- ordered CdTe$_{0.75}$Se$_{0.25}$ in P$\bar{4}$3m, -0.5% isotropic strain within the (111) plane: SevenNet-l3i5 (machine-learned potential) energy relative to the unstrained cell 0.350 meV/atom, mean in-plane stress, positive in tension -0.324 GPa
- ordered In$_{0.5}$Al$_{0.5}$N in Pna2$_{1}$, +2% uniaxial strain parallel to [010]: hybrid DFT (HSE06) theoretical smallest direct gap 2.709 eV; vs observed: In0.5Al0.5N (alloy, wurtzite, P63mc): optical gap = 2.56 eV (film, sputtered on sapphire, degenerate n-type 10^20-10^21 cm-3, Burstein-Moss shifted)
- wurtzite MgO in P63mc: DFT (r2SCAN) theoretical band gap 4.22 eV; vs observed: MgO (Fm-3m): band gap = 7.7 eV (direct, optical)
- SrZrSi2 in Amm2, +1% biaxial strain in the (001) plane: DFT-PBEsol density of states at the Fermi level 0.536 states/eV per atom, mean Fermi velocity 3.855 10⁵ m/s, energy relative to the unstrained cell 2.139 meV/atom, mean in-plane stress, positive in tension 1.546 GPa
- ordered In$_{0.75}$Ga$_{0.25}$N in P3m1: PET-MAD-S 1.6 (machine-learned potential) energy of formation -0.21 eV/atom
- B1 ScN: DFT (r2SCAN) bulk modulus 213 GPa; vs observed: bulk modulus = 221 GPa (powder, synchrotron XRD in a diamond anvil cell to 53.9 GPa)
- Li5PS4Cl2 in Amm2, -0.5% biaxial strain in the (001) plane: DFT-PBE mean electron mass 1.25 m_e
- FeO in I-4m2: hybrid DFT (HSE06) net moment 0.00 μB/atom
- FeNi$_{2}$O$_{3}$ in P$\bar{3}$m1, +0.8% isotropic strain within the (10$\bar{1}$0) plane: r2SCAN+rVV10 (remark: not the ground state) net moment 1.33 μB/atom
- antiperovskite Ca3SnO in Pm-3m, +2.25% uniaxial strain along [001]: CHGNet 0.3.0+D3(BJ) (machine-learned potential) volume 22.2 Å³/atom; vs observed: unstrained Ca3SnO (Pm-3m): volume = 22.59 Å³/atom (diffraction)
- ZrSSe in C2/m, +0.75% uniaxial strain parallel to [010]: GFN1-xTB (tight binding) (remark: doubtful: it relaxed to a cell whose proportions differ from the given one's by over 8%; without LO-TO splitting) top optical phonon 273 cm-1
- MnZnTiO$_{4}$ in Imma, -1.5% uniaxial strain parallel to [001]: SevenNet-0 (machine-learned potential) energy relative to the unstrained cell 0.856 meV/atom, uniaxial stress, positive in tension -1.526 GPa
- ordered In$_{0.25}$Ga$_{0.75}$S in P3m1, +1% isotropic strain within the (0001) plane: r2SCAN+D3(BJ) strain normal to the (0001) plane -0.574 %
- ordered Mg$_{0.6}$Zn$_{0.4}$O in R$\bar{3}$m, -1.5% uniaxial strain parallel to [0001]: DFT (LDA) mean electron mass 0.29 m_e
- CdZn2S3 in Imm2, +0.5% biaxial strain in the (100) plane: DFT-PBE volume 22.1 Å³/atom
- pyrochlore Cd$_{2}$Sb$_{2}$O$_{7}$, +2% uniaxial strain parallel to [001]: DFT-PBEsol (remark: doubtful: the differences between the cells may be largely numerical noise or rounding) mean electron mass 0.18 m_e
- B$_{2}$NP in P$\bar{6}$m2: DFT (r2SCAN) theoretical smallest direct gap 0.664 eV
- zinc-blende GaSb in F-43m: rSCAN energy of formation -0.24 eV/atom; vs observed: formation enthalpy = -43.9 kJ/mol (298 K)
- Cu2SiO4 in I-42m: PBE+U theoretical band gap 0.00 eV
- K3Ni2F9 in P63/mmc: PBE+U largest spin moment on one atom 2.290 μB
- ordered LiTa$_{0.5}$Nb$_{0.5}$O$_{3}$ in R$\bar{3}$, +2.4% uniaxial strain parallel to [0001]: HSE06@PBE theoretical smallest direct gap 5.016 eV
- PbSnO$_{3}$ in R3c: DFT-PBE volume 14.6 Å³/atom; vs observed: PbSnO3 (Fd-3m): volume = 15.39 Å³/atom (diffraction)
- ordered Mg$_{0.5}$Zn$_{0.5}$O in P3m1, +3% strain along the [11$\bar{2}$0] axis, no transverse cell relaxation: DFT-PBEsol mean distance to the nearest neighbour 1.992 Å, shortest distance from Zn to its first shell of neighbours 1.996 Å, longest distance from Zn to its first shell of neighbours 2.005 Å
- SrCa$_{6}$Pb in P4/mmm: DFT-PBEsol lattice constant a 5.287 Å, lattice constant c 10.63 Å, density 2.990 g/cm³, mean distance to the nearest neighbour 3.589 Å